HSE06 run on orthorhombic PtSi in Pnma, [001] axis strained uniaxially by -2% finished: density of electronic states g(E) within roughly 0.2 eV on either side of the Fermi level = 0.176 states/eV per atom, E_strain = 3.404 meV atom⁻¹, σ_uniaxial (tensile > 0) = -3.920 GPa
PBEsol run on Y2Zr2ZnCd3 in I4mm finished: longitudinal wave velocity of the polycrystalline aggregate = 4.107 km s⁻¹, transverse wave speed c_T in a polycrystalline solid = 2.002 km s⁻¹, Debye temperature from elastic constants = 238.7 K
rSCAN run on VNbCN in I41md finished: density of electronic states g(E) within roughly 0.2 eV on either side of the Fermi level = 0.654 states/eV per atom
optB86b-vdW run on Mg3Cd2ZnS6 in P3m1 finished: harmonic average of the effective mass of holes over crystal directions = 0.586 m_e
r2SCAN run on KLiBe2P2 in P-3m1 finished: m_e* = 0.55 m_e
PBEsol run on Y2Ir3Zn in R-3m finished: density of electronic states g(E) within roughly 0.2 eV on either side of the Fermi level = 0.685 states/eV per atom, Voigt–Reuss–Hill shear modulus = 66.10 GPa, E_VRH = 176.4 GPa, C11 = 295.2 GPa, C12 = 129.0 GPa, C13 = 115.9 GPa
MS1 run on NaSr2LaSe4 in P2/m, (001) plane strained biaxially by -1.5%, remaining dimensions unchanged finished: E_strain = 4.903 meV atom⁻¹, mean in-plane stress (negative in compression) = -1.606 GPa
r2SCAN run on wurtzite GaP in P63mc, +1.5% (11-20) biaxial strain finished: a-axis lattice constant = 3.879 angstrom, c = 6.431 angstrom, ρ = 4.036 g/cc, average nearest-neighbour interatomic distance = 2.368 angstrom, shortest center-to-vertex distance in the P coordination polyhedron = 2.368 angstrom, largest P–ligand distance in the first coordination shell = 2.397 angstrom; vs measured: GaP (P63mc): a = 3.839, c = 6.34 Å (nanostructure, powder X-ray diffraction); unstrained GaP (F-43m): density = 4.13 g/cm³ (theoretical density)
HSE06 run on Ti6HfV2In3 in Cmmm finished: density of electronic states g(E) within roughly 0.4 eV on either side of the Fermi level = 0.666 states/eV per atom
PBEsol run on Cd2Zn2SeS3 in C2 finished: incompressibility = 66 GPa
r²SCAN+SOC run on GaAl5N5As in Cm finished: density of electronic states g(E) within roughly 0.4 eV on either side of the Fermi level = 0.039 states/eV per atom
AM05 run on LaZrAg2Sb2 in P-3m1 finished: density of electronic states g(E) within roughly 0.2 eV on either side of the Fermi level = 0.484 states/eV per atom
r2SCAN run on La2Co3Ni in R-3m (remark: doubtful: it relaxed to a cell whose proportions differ from the given one's by over 8%) finished: density of electronic states g(E) within roughly 0.4 eV on either side of the Fermi level = 0.615 states/eV per atom, spin polarisation of the electronic states near the Fermi level = -22.52 %, Voigt–Reuss–Hill shear modulus = 29.82 GPa, E_VRH = 80.21 GPa, C11 = 155.4 GPa, C12 = 93.70 GPa
r²SCAN0 run on AlGaV2O8 in C2/m finished: computed smallest valence-to-conduction band gap at the same k-point = 5.842 eV
HSE06 run on InGa5As3Sb3 in P3m1, +0.8% (0001) biaxial strain finished: atomic volume = 27.1 Å³ per atom
HSE06 run on LiMgPtSn in F-43m finished: computed electronic band gap = 0.00 eV
LDA run on CuPt3 in P4/mmm finished: atomic volume = 13.8 Å³ per atom
HSE06 run on BaCo2Ge2 in I4/mmm, at the lattice parameters of CaCo2Ge2 finished: minimum optical phonon frequency ω_min at the Γ point (imaginary modes negative) = 159.6 1/cm
HSE06 run on TiNbNi2Zn2 in P-3m1, at 10 GPa finished: density of electronic states g(E) within roughly 0.2 eV on either side of the Fermi level = 0.338 states/eV per atom
HSE06 run on VW2 in C2/m finished: computed electronic band gap = 0.00 eV
HSE06 run on CaAuGe in P-6m2, at the lattice parameters of BaAuGe finished: density of electronic states g(E) within roughly 0.2 eV on either side of the Fermi level = 0.404 states/eV per atom, average band velocity magnitude at E_F = 7.695 10⁵ m/s
SevenNet-l3i5 (machine-learned potential) run on La2ZnO2 in I4/mmm finished: C44 = 4.62 GPa, Poisson's ratio (Voigt–Reuss–Hill average) = 0.388, longitudinal wave velocity of the polycrystalline aggregate = 3.155 km s⁻¹, transverse wave speed c_T in a polycrystalline solid = 1.348 km s⁻¹, Debye temperature from elastic constants = 159.4 K
HSE06 run on Zr3Sc2Zn in P4/mmm (remark: without LO-TO splitting) finished: highest Γ-point phonon frequency = 191 1/cm
PET-OMat-S (machine-learned potential) run on HfTi2In3 in P-3m1 finished: C44 = 20.60 GPa, Poisson's ratio (Voigt–Reuss–Hill average) = 0.407, longitudinal wave velocity of the polycrystalline aggregate = 3.619 km s⁻¹, transverse wave speed c_T in a polycrystalline solid = 1.432 km s⁻¹, Debye temperature from elastic constants = 176.6 K